Crystal, Space group, Method, Result, measured
lithium molybdate (Li2MoO4), I-4, HSE06, theoretical minimum direct energy gap 5.88 eV, -
rock-salt MnO, Fm-3m, "a learned potential, quasi-harmonic to first order, on a structure that the potential relaxed and DFT didn't", MLIP-predicted c-axis CTE at 300 K 11.6 10⁻⁶/K, linear thermal expansion coefficient 13 10⁻⁶/K
MgBe2N2, P-3m1, r²SCAN, volume 7.6 A^3/atom, volume 7.70 Å³/atom (diffraction)
K2CaBeF6, Fm-3m, r²SCAN, ΔE_f -3.45 eV atom⁻¹, -